Benchmark for Zn3V4(PO4)6 (P-1)

Volume. Calculations give 11.01 Å³/atom with r2SCAN+U. In the lab it is 10.95 Å³/atom (diffraction).